{"formula": "Ni₉FeTi₂", "sg": "P4/mmm", "xc": "PBEsol+SOC", "density of states within about 0.4 eV of the Fermi energy [states/eV per atom]": 0.595, "maximum site-projected spin moment [μ_B]": 2.976, "magnitude of the largest atomic orbital magnetic moment [μ_B]": 0.054}
{"formula": "IrZrAs", "sg": "P4₂/mmc", "xc": "r2SCAN meta-GGA", "volume [Å3/atom]": 19.6}
{"formula": "PtBaTl₂O₄", "sg": "I4̄m2", "xc": "OFR2", "remark": "doubtful: a missing or small moment may come from starting with too little spin, or none", "formation energy from the elements [eV per atom]": -1.12}
{"formula": "SnCd₄Se₅", "sg": "I4̄", "case": "cell parameters taken from Cd₄ZnSe₅", "xc": "HSE06 hybrid DFT", "computed energy band gap [eV]": 1.84}
{"formula": "Al₄Cu₃La₂Mg", "sg": "P4̄m2", "xc": "r2SCAN+SOC", "formation energy from the elements [eV per atom]": -0.36}
{"formula": "Al₃Cu₃Ni₃NbTi₂", "sg": "Imm2", "xc": "HSE06 hybrid DFT", "computed energy band gap [eV]": 0.00}
{"formula": "C32H22O2", "sg": "P21/c", "case": "at 2 GPa", "expt.": "C32H22O2 (P21/c) at ambient pressure: volume 9.72 Å³/atom (93 K, diffraction)", "xc": "HSE06+D3", "volume [Å3/atom]": 8.5}
{"formula": "Ni₂TaHg", "sg": "P4/mmm", "xc": "HSEsol", "density of states within about 0.2 eV of the Fermi energy [states/eV per atom]": 0.247, "mean Fermi velocity ⟨vF⟩ [10⁵ m/s]": 6.788}
{"formula": "MoP₂", "sg": "Cmc2₁", "case": "+0.75% [100] uniaxial strain", "xc": "r2SCAN+D3(BJ)", "density of states within about 0.2 eV of the Fermi energy [states/eV per atom]": 0.161, "elastic strain energy [meV atom⁻¹]": 0.777, "σ (uniaxial, tension positive) [GPa]": 2.178}
{"formula": "Zr3TiTe8", "sg": "C2/m", "xc": "rev-vdW-DF2", "volume [Å3/atom]": 28.9}
{"formula": "Sn₂Fe₂Y", "sg": "I4/mmm", "xc": "r2SCAN+SOC", "magnetic moment [Bohr magnetons per atom]": 1.11}
{"formula": "AlIn₆Sb₇", "sg": "R3", "xc": "DFT (PBEsol)", "remark": "without LO-TO splitting", "top zone-centre optical mode [cm^-1]": 288}
{"formula": "AlPtMg₂", "sg": "P6₃/mmc", "xc": "EAM (force field)", "shear modulus (VRH average) [GPa]": 13.47, "E_Hill [GPa]": 37.21, "C11 [GPa]": 92.51, "C12 [GPa]": 74.34, "C13 [GPa]": 43.53, "C33 [GPa]": 43.02}
{"formula": "MgSbTe₂Br", "sg": "C2/m", "xc": "DFT-LDA", "directionally averaged hole effective mass (harmonic mean) [m_0]": 0.415}
{"formula": "Na₂AsGeH", "sg": "P2₁/m", "xc": "r2SCAN+rVV10", "first-shell ⟨d⟩ at the Na site [angstrom]": 2.335}
{"formula": "Ag5Pd3Al", "sg": "Imm2", "xc": "r2SCAN meta-GGA", "density of states within about 0.2 eV of the Fermi energy [states/eV per atom]": 0.276}
{"formula": "Ni₈N", "sg": "Fm3̄m", "xc": "DFT (PBEsol)", "C44 [GPa]": 87.86, "maximum site-projected spin moment [μ_B]": 0.604, "magnetocrystalline anisotropy energy (MAE, easy axis positive) [meV atom⁻¹]": 0.000, "magneto-crystalline anisotropy energy (MAE) per volume (positive values favour an easy axis) [MJ/m³]": 0.000, "orbital moment m_orb of the most strongly magnetic element [μ_B]": 0.021, "Poisson's ratio (Voigt–Reuss–Hill average)": 0.353}
{"formula": "Sc2Cu2Al", "sg": "P4/mbm", "xc": "r2SCAN meta-GGA", "volume [Å3/atom]": 17.0}
{"formula": "RbGaP", "sg": "C2/m", "xc": "WC", "formation energy from the elements [eV per atom]": -0.40}
{"formula": "Sr2OTe", "sg": "P4/nmm", "xc": "DFT (PBEsol)", "computed direct band gap [eV]": 1.813}
{"formula": "RuMnLaP₂", "sg": "F222", "xc": "HSE06 hybrid DFT", "density of states within about 0.4 eV of the Fermi energy [states/eV per atom]": 0.367}
{"formula": "brannerite (Ti₂UO₆)", "expt.": "a = 9.812, b = 3.77, c = 6.925 Å (brannerite (monoclinic), powder, diffraction, on the paper's own axes), density 6.36 g/cm³ (brannerite, single crystal, X-ray density)", "xc": "DFT (PBEsol)", "lattice parameter along the a axis [angstrom]": 9.918, "b-axis length [angstrom]": 3.728, "lattice constant c [angstrom]": 6.820, "density ρ [g cm⁻³]": 6.545, "average nearest-neighbour interatomic distance [angstrom]": 1.934, "β (conventional cell) [deg]": 120.1}
{"formula": "In₂Pt₁₂ZrHf", "sg": "I4/mmm", "xc": "HSE12s", "density of states within about 0.4 eV of the Fermi energy [states/eV per atom]": 0.387}
{"formula": "LuSe", "sg": "P63/mmc", "xc": "r2SCAN meta-GGA", "formation energy from the elements [eV per atom]": -1.79}
{"formula": "VCr₂CdO₆", "sg": "R3", "case": "R3 ordered phase, 12% dissimilar pairs", "xc": "HSE06 hybrid DFT", "magnetic moment [Bohr magnetons per atom]": 0.70}
{"formula": "Cd₃Pb₂S₄Se", "sg": "R3m", "xc": "TM", "remark": "doubtful: it includes the strain energy of another functional's geometry", "formation energy from the elements [eV per atom]": -0.45}
{"formula": "NbTi₃C₂N₂", "sg": "R3̄m", "case": "pressure: 3 GPa", "xc": "GFN1-xTB (tight binding)", "volume [Å3/atom]": 9.0}
{"formula": "ZnCu₂CdSc₄", "sg": "R3̄m", "case": "-1.5% (0001) biaxial strain", "xc": "HSEsol+SOC", "computed energy band gap [eV]": 0.00}
{"formula": "Ni₈PtPdCo₂", "sg": "C2/m", "xc": "HSE06 hybrid DFT", "remark": "doubtful", "formation energy from the elements [eV per atom]": -0.23}
{"formula": "PtRu₂W", "sg": "Amm2", "case": "-2% (001) biaxial strain", "xc": "revTPSS", "computed energy band gap [eV]": 0.00}
{"formula": "dolomite-type CdMgC2O6", "sg": "R-3", "xc": "HISS", "me* [m_0]": 0.96}
{"formula": "K₂CaI₄", "sg": "C2/m", "case": "cell parameters taken from CaTl₂I₄", "xc": "evGW0@r2SCAN", "computed direct band gap [eV]": 6.155}